Computed values

Within r²SCAN, Pd2Au2Sn [I4/mmm] is found to have an atomic volume of 17 A^3/atom.
MgPb3SnTe5 [R3m] was studied in GGA-PBEsol (remark: without LO-TO splitting), where its top zone-centre optical mode equals 199 cm^-1.
HfZrV10 [C2/m] was studied in r²SCAN, where its theoretical density equals 7.286 g/cm³, its average nearest-neighbor distance equals 2.519 Å, its lattice constant a equals 8.987 Å, its lattice parameter b equals 6.167 Å, its unit-cell parameter c equals 6.792 Å and its β angle of the conventional unit cell equals 109.4 °.
BaSr$_{3}$H$_{4}$As$_{4}$ [Imm2] was studied in rev-vdW-DF2, where its enthalpy of formation equals -0.7 eV per atom.
Ni2CuAl3 [P-3m1] was studied in TM, where its atomic volume equals 12 A^3/atom.
strontium zirconium trioxide [R3c] was studied in HSE, where its theoretical VBM–CBM gap equals 5.3 eV.
Ti$_{3}$Mo$_{2}$ [R$\bar{3}$m] (+1% biaxial strain in the (0001) plane) was studied in EAM (force field) (remark: without LO-TO splitting), where its top zone-centre optical mode equals 305 cm^-1.
YbNi$_{4}$Cd [F$\bar{4}$3m] (-3% biaxial strain in the (111) plane) was studied in SevenNet-0 (machine-learned potential), where its frequency of the lowest Γ-point optical mode (negative values denote imaginary frequencies) equals 98.18 cm^-1.
Within PET-MAD-S 1.6 (machine-learned potential), CaSc$_{2}$Au$_{3}$ [P4/mmm] is found to have an enthalpy of formation of -0.8 eV per atom.
CuAl$_{2}$Se$_{3}$I [Cm] was studied in LDA, where its atomic volume equals 24 A^3/atom.
Within r²SCAN, ZrCoSi$_{2}$ [R$\bar{3}$m] is found to have a bulk resistivity at room temperature of 22 μΩ·cm.
Within DD-r2SCANH+SOC, CsSrH$_{2}$F [P4/mmm] (at 1.5 GPa) is found to have a theoretical VBM–CBM gap of 5.3 eV.
Within PET-OMat-S (machine-learned potential), Ti3Ta2NbV3Ru3 [Cmm2] (remark: without LO-TO splitting) is found to have a top zone-centre optical mode of 301 cm^-1.
Within MACE-MPA-0 (machine-learned potential), CdZn4O5 [R3m] (+3% biaxial strain in the (0001) plane) is found to have an elastic strain energy of 13.51 meV/atom and an average of the two in-plane principal stresses (tension taken as positive) of 5.315 GPa.
Within MACE-MPA-0 (machine-learned potential), BaRhSnGe$_{2}$ [I4mm] is found to have a compression modulus of 71 GPa.
Within GGA-PBEsol, La2CuGaAl6 [P4mm] is found to have an atomic volume of 20 A^3/atom.
Mo$_{4}$ZrN$_{4}$ [I4/m] was studied in GGA-PBEsol (remark: without LO-TO splitting), where its top zone-centre optical mode equals 591 cm^-1.
Within PET-MAD-S 1.6 (machine-learned potential), bismuth oxysulphide [Pnnm] is found to have a frequency of the lowest Γ-point optical mode (negative values denote imaginary frequencies) of 15.39 cm^-1.
Within r²SCAN, ZrCo2P2 [P-3m1] (at 1.5 GPa) is found to have a lattice constant a of 3.634 Å, a unit-cell parameter c of 6.034 Å, a theoretical density of 6.522 g/cm³, an average nearest-neighbor distance of 2.268 Å, a minimum distance from Co to its nearest neighbors of 2.167 Å and a longest Co bond length in the first coordination shell of 2.185 Å.
Within GGA-PBEsol, Cs3F2Cl [P-3m1] (remark: without LO-TO splitting) is found to have a top zone-centre optical mode of 203 cm^-1.
YCu$_{3}$Ga$_{2}$ [Cmmm] (on the lattice of YCu3Al2) was studied in r²SCAN, where its average nearest-neighbor distance equals 2.588 Å and its mean distance d$_{avg}$ of the 8 nearest atoms from the Ga site equals 2.569 Å.
CaAl2Si2-type BaCd$_{2}$As$_{2}$ (at 2 GPa) was studied in GGA-PBEsol, where its frequency of the lowest Γ-point optical mode (negative values denote imaginary frequencies) equals 58.24 cm^-1, its mean κ$_{lat}$ (T = 300 K) equals 4.376 W/(m·K), its lattice contribution to the thermal conductivity normal to the c axis at room temperature equals 4.899 W/(m·K) and its mean phonon thermal conductivity κ$_{ph}$ at room temperature, excluding phonon-isotope scattering equals 4.422 W/(m·K). When BaCd2As2 (P-3m1) at ambient pressure is measured, the thermal conductivity is 2.8 W/(m K) (polycrystal, 300 K, less the electrons' part) and the thermal conductivity is 2.83 W/(m K) (polycrystal, 295 K, laser flash).
Within CHGNet 0.3.0 (machine-learned potential), CuSnF$_{6}$ [P$\bar{1}$] is found to have an atomic volume of 14 A^3/atom. When it is measured, the volume is 13.44 Å³/atom (diffraction).
NiSn [P2$_{1}$3] was studied in HSE12s, where its DOS within ~0.2 eV of E$_{F}$ equals 0.244 states/eV per atom.
Within r²SCAN, HgZn$_{4}$SSe$_{4}$ [R3m] (remark: without LO-TO splitting) is found to have a top zone-centre optical mode of 317 cm^-1.
Within GGA-PBEsol, GeSi$_{2}$ [I4$_{1}$/amd] (at 1.5 GPa) is found to have a frequency of the lowest Γ-point optical mode (negative values denote imaginary frequencies) of 92.93 cm^-1, a mean κ$_{lat}$ (T = 300 K) of 58.38 W/(m·K), a lattice contribution to the thermal conductivity normal to the c axis at room temperature of 64.72 W/(m·K) and a mean phonon thermal conductivity κ$_{ph}$ at room temperature, excluding phonon-isotope scattering of 66.33 W/(m·K).
Within MACE-MPA-0 (machine-learned potential), NbTa$_{2}$C$_{2}$ [R$\bar{3}$m] is found to have an atomic volume of 13 A^3/atom.
Within r²SCAN, Pd$_{4}$AuCu [P4/mmm] is found to have a theoretical VBM–CBM gap of 0.0 eV.
BaCdSn$_{2}$Te$_{4}$ [P2/m] was studied in PET-OMAD-S (machine-learned potential), where its atomic volume equals 33 A^3/atom.
Within GFN1-xTB (tight binding), Ag$_{2}$TeI$_{4}$ [I4/m] is found to have a theoretical VBM–CBM gap of 2.6 eV.
NOClF$_{4}$ [I4cm] was studied in r2SCAN+D3(BJ), where its theoretical VBM–CBM gap equals 2.3 eV.
Nb$_{2}$VAu$_{2}$ [Fmmm] was studied in r2SCAN+SOC, where its DOS within ~0.4 eV of E$_{F}$ equals 0.700 states/eV per atom.